| Crystal | Space group | Case | Method | Volume [Å³ per atom] | measured |
|---|---|---|---|---|---|
| As1 Nb1 Si1 | P4/nmm, no. 129 | (001) biaxial strain, ε = +1% | MACE-MPA-0 (machine-learned potential) | 16.7 | unstrained As1 Nb1 Si1 (P4/nmm): volume 16.04 Å³/atom (diffraction) |